When SrNiCu2 (R3m) is calculated with HSE06 (remark: without LO-TO splitting), the highest Γ-point phonon frequency is 236 1/cm.
We ran AM05 on B4As3P (P-43m) and found that its calculated Vickers hardness (empirical relation) is 20.57 GPa, its longitudinal wave velocity of the polycrystalline aggregate is 8.316 km/s, its transverse sound velocity vt of the polycrystalline aggregate is 5.354 km/s and its Debye temperature ΘD from the average sound velocity is 743.2 K.
We ran r2SCAN on TiRhCuGa (F-43m) (+2.4% biaxial strain parallel to (111), zero out-of-plane strain) and found that its lowest optical phonon frequency at Γ (imaginary shown as negative) is 87.40 1/cm.
We ran r2SCAN on LiO2Cl (Cmcm) and found that its direction-averaged optical dielectric constant is 2.555 and its orientationally averaged refractive index in the long-wavelength limit is 1.598.
We ran HSE06 on wurtzite GaN (P63mc) (+3% biaxial strain in the (10-10) plane) (remark: without LO-TO splitting) and found that its highest Γ-point phonon frequency is 660 1/cm. In experiments on unstrained GaN (P63mc), the highest zone-centre phonon is 692 cm⁻¹ (300 K, inelastic x-ray scattering).
We ran PET-MAD-S 1.6 (machine-learned potential) on In5GaAs3Bi3 (P3m1) and found that its elastic modulus C44 is 19.14 GPa, its isotropic Poisson ratio (VRH) is 0.300, its longitudinal wave velocity of the polycrystalline aggregate is 3.319 km/s, its transverse sound velocity vt of the polycrystalline aggregate is 1.774 km/s and its Debye temperature ΘD from the average sound velocity is 185.4 K.
When RbMgBi (P4/nmm) (biaxial ε∥ = -0.75%, (110) plane) is calculated with r2SCAN, the lowest optical phonon frequency at Γ (imaginary shown as negative) is 53.31 1/cm.
We ran r2SCAN+rVV10 on TiMo3Se2Te6 (P3m1) (-2% uniaxial strain along [1-100]) and found that its lowest optical phonon frequency at Γ (imaginary shown as negative) is 14.25 1/cm.